compound & symmetry & system & method & remark & result & measured \\
\hline
ordered GaP₀.₅As₀.₅ & #115 & - & optB88-vdW & - & volume per atom 22.7 Å^3/atom & - \\
ordered AgCNTe₀.₇₅S₀.₂₅ & #6 & +3% (001) biaxial strain & GW (G0W0@HSE06) & - & calculated band-gap energy 3.30 eV & - \\
ScBi3Se4Te2 & Cm & - & M11-L & - & calculated band-gap energy 1.30 eV & - \\
Li2CaPH & Cmcm & - & GW (G0W0@HSE06) & - & calculated band-gap energy 2.56 eV & - \\
Au₂Cu & #69 & I4mm ordering & WC & doubtful: it includes the strain energy of another functional's geometry & relative energy vs. I4/mmm ordering 0.069 meV/atom & - \\
Ba3SrPd4Te4 & C2 & +0.75% biaxial strain in the (010) plane & GGA-PBEsol & - & volume per atom 28.2 Å^3/atom & - \\
CoNi₂InSb & #187 & - & MACE-MPA-0 (machine-learned potential) & - & C44 58.60 GPa; Poisson's ratio (Voigt–Reuss–Hill average) 0.315; aggregate compressional wave velocity V_P 4.784 km/s; transverse elastic wave velocity in the polycrystal 2.489 km/s; θ_D^el 331.7 K & - \\
AgInSe2 & Ama2 & - & r²SCAN & - & formation energy -0.49 eV per atom & AgInSe2 (I-42d): formation enthalpy -241.8 kJ/mol \\
C₁₈H₁₀Cl₂N₂O₄ & #14 & P = 4 GPa & PET-MAD-S 1.6+D3(BJ) (machine-learned potential) & without LO-TO splitting & highest optical phonon frequency at Γ 3280 cm-1 & - \\
Cu4CoSn2S7 & C2 & - & PBEsol+SOC & not the ground state & maximum atom-resolved spin moment 2.106 μB; maximum absolute local orbital moment 0.151 μB & - \\
AsOF & #62 & - & SevenNet-0+D3(BJ) (machine-learned potential) & - & formation energy -1.59 eV per atom & - \\
Y3Ga3Zn2N2 & R-3m & - & r²SCAN & - & formation energy -0.47 eV per atom & - \\
ordered NaSe₀.₅S₀.₅ & #186 & - & LDA & doubtful & directional harmonic mean hole mass ⟨1/m_h*⟩⁻¹ 0.578 m₀ & - \\
Se & #12 & - & r2SCAN+D3(BJ) & - & volume per atom 27.2 Å^3/atom & Se (P21/c): volume 28.47 Å³/atom (173 K, diffraction) \\
FeCo4In5 & P4/mmm & +1.6% uniaxial strain along [110], other dimensions held & GGA-PBEsol & - & avg. NN distance r_NN 2.668 angstrom; minimum first-shell distance around Fe 2.742 angstrom; d_max from Fe to its first coordination shell 3.247 angstrom & - \\
TaNiPt & #12 & - & CHGNet 0.3.0 (machine-learned potential) & - & volume per atom 14.8 Å^3/atom & - \\
In2Zr2Se3S3 & Pm & - & MACE-MPA-0 (machine-learned potential) & - & G_Hill 13.92 GPa; E_VRH 35.91 GPa; Poisson's ratio (Voigt–Reuss–Hill average) 0.289; aggregate compressional wave velocity V_P 3.041 km/s; transverse elastic wave velocity in the polycrystal 1.655 km/s; θ_D^el 189.7 K & - \\
Ga2SeS & Cm & -1% uniaxial strain along [100] & r2SCAN+D3(BJ) & - & ΔE vs. the undeformed cell 0.375 meV/atom; σ_uniaxial (tensile > 0) -0.687 GPa & - \\
ScFe₂Ga₄ & #139 & P = 8 GPa & MS0 & - & magnetic moment 0.50 μB per atom & - \\
Au₆Sn₅ & #15 & +1.5% (001) biaxial strain & r²SCAN & - & d_max from Sn to its first coordination shell 3.074 angstrom; relative change in the (001) interplanar spacing -4.880 % & - \\
ordered KTa₀.₇₅Nb₀.₂₅O₃ & #229 & -1% (111) biaxial strain & HSE12 & - & calculated lowest direct bandgap 3.798 eV & - \\
MgSb2O6 & P-421m & on the lattice of MgBi2O6 & SevenNet-0 (machine-learned potential) & - & G_Hill 51.00 GPa; E_VRH 121.2 GPa; C11 104.0 GPa; C12 19.94 GPa; C13 48.68 GPa; C33 176.3 GPa & - \\
RuNiCo6 & Pmm2 & - & MACE-MPA-0 (machine-learned potential) & without LO-TO splitting & highest optical phonon frequency at Γ 268 cm-1 & - \\
SnMoS₄ & - & two-dimensional structure & HSE06 & doubtful: it includes the strain energy of another functional's geometry & formation energy -0.30 eV per atom & - \\
Ca3Cu2Zn2P4 & P-3m1 & - & r²SCAN & - & volume per atom 18.7 Å^3/atom & volume 18.71 Å³/atom (diffraction) \\
ordered Cd₂Mn₃Te₀.₅S₁.₅Se₃ & #6 & ferromagnetic configuration & GGA-PBEsol & - & volume per atom 25.5 Å^3/atom & - \\
Ru₂NiGeSi₂ & #123 & - & HSE06 & - & volume per atom 12.2 Å^3/atom & - \\
GeSiO4 & I41md & -3% biaxial strain in the (001) plane & GGA-PBEsol & - & ΔE vs. the undeformed cell 23.05 meV/atom; average in-plane stress (tensile positive) -15.16 GPa & - \\
ordered Mg₀.₄Zn₀.₄Cd₀.₂Se₀.₈Te₀.₂ & #8 & R3m ordered phase, 20% dissimilar pairs & TM & - & calculated band-gap energy 0.86 eV & - \\
CdZn₅Se₂Te₄ & #156 & - & PET-MAD-S 1.6 (machine-learned potential) & - & formation energy -0.64 eV per atom & - \\
N & Immm & - & LAK & doubtful & directional harmonic mean hole mass ⟨1/m_h*⟩⁻¹ 5.551 m₀ & - \\
Hf2GeSiO8 & I-4 & - & GGA-PBEsol & doubtful & directional harmonic mean hole mass ⟨1/m_h*⟩⁻¹ 1.422 m₀ & - \\